Formula; Symmetry; System; Method; Formation energy [eV per atom]; experiment
AlCsH2; Cmcm, No. 63; -; r2SCAN; -0.27; -
La2AsTe; P63/mmc; -; r2SCAN; -1.88; -
trimanganese tetraoxide; I41/a, No. 88; -; PBE; -1.58; Mn3O4 (I41/amd): formation enthalpy -1387 kJ/mol, or -2.054 eV/atom (298 K)
Rh3Sn; I4/mmm, No. 139; no spin; r2SCAN; -0.26; -
BaBiS2Te; P21, No. 4; -; r²SCAN+rVV10; -1.14; -
Ag2F6MnPd; P4/mmm, No. 123; -; r²SCAN+U; -1.70; -
Li3N6O2Sc; C2/m, No. 12; -; r2SCAN; -1.18; -
Mn2TaAs2F3; C2; -; r²SCAN+rVV10; -1.63; -
CuRhSe2; P3m1; -; r2SCAN; -0.28; -
Fe6Ge5; C2/m; -; r2SCAN; 0.05; -
F3FeN; I41md, No. 109; -; r²SCAN+U; -2.09; -
LiMn2O6Sb; R3, No. 146; -; r2SCAN; -1.95; -
Br4CaCs2; I4/mmm, No. 139; -; HSEsol; -2.10; -
Bi2FeLu6; P-62m, No. 189; -; r2SCAN; -0.43; -
CsMn4AlAs4; I-4m2; -; r²SCAN+rVV10; -0.51; -
KLi2Sb; Fm-3m, No. 225; -; PBE; -0.50; -
CsPd3Bi5; P6mm; -; r2SCAN; -0.32; -
AgMnO4; I-42m; -; r²SCAN+rVV10; -0.98; -
Cu2LuS4Sc; Pm, No. 6; -; r2SCAN; -1.52; -
AgHgKS2; I-4m2, No. 119; -; r²SCAN+rVV10; -0.54; -
K3NiO2(O2); P-1; -; r²SCAN+U; -1.20; -
LiCa2Pd; Fm-3m; -; PBE; -0.35; -
CaRu2Si2; I4/mmm, No. 139; -; r2SCAN; -0.79; -
Cl4CoLi2; Cmmm, No. 65; -; PBE; -1.32; -
GeIr; P63mc, No. 186; -; r2SCAN; -0.32; GeIr (Pnma): formation enthalpy -66.21 kJ/mol, or -0.3431 eV/atom (direct synthesis calorimetry)
Ge3La2Ni4P; P4mm, No. 99; -; r2SCAN; -0.80; -
GdRh3; P63/mmc, No. 194; -; r2SCAN; -0.56; -
CrP2; Pnnm; -; r²SCAN+rVV10; -0.43; -
Li2CuN; C2/m; -; HSE06; -0.29; -
MgNiSi; Cmcm, No. 63; -; r2SCAN; -0.42; -
Br6Cs2TaV; P-3m1, No. 164; -; r²SCAN+U+rVV10; -1.36; -
Al3AuGd; I4mm, No. 107; -; r2SCAN; -0.65; -